DFT results

CsRbSnF4 (cesium rubidium tin fluoride) in I4mm | r2SCAN meta-GGA | band gap Eg neglecting spin-orbit coupling (r2SCAN): 3.91 eV
Sr5Bi3N (strontium bismuth nitride) in I4/mcm | r2SCAN meta-GGA | band gap Eg neglecting spin-orbit coupling (r2SCAN): 0.78 eV
Na6SrBr8 (sodium strontium bromide) in Fm-3m | r2SCAN meta-GGA | band gap Eg neglecting spin-orbit coupling (r2SCAN): 5.06 eV
K4GeBr6 in P4/mnc | r2SCAN meta-GGA | band gap Eg neglecting spin-orbit coupling (r2SCAN): 3.39 eV
Li3IrH6 in Pnma | r2SCAN meta-GGA | band gap Eg neglecting spin-orbit coupling (r2SCAN): 3.52 eV
Ga2Se3 (gallium selenide) in P6122 | r2SCAN meta-GGA | band gap Eg neglecting spin-orbit coupling (r2SCAN): 1.64 eV; vs experiment: Ga2Se3 (phase not stated): band gap 1.9 eV
NaHAt in P-1 | r2SCAN meta-GGA | band gap Eg neglecting spin-orbit coupling (r2SCAN): 3.88 eV
BaHfN2 (barium hafnium nitride) in P4/nmm | r2SCAN meta-GGA | band gap Eg neglecting spin-orbit coupling (r2SCAN): 1.67 eV; vs experiment: band gap 2.17 eV (polycrystal, optical absorption edge)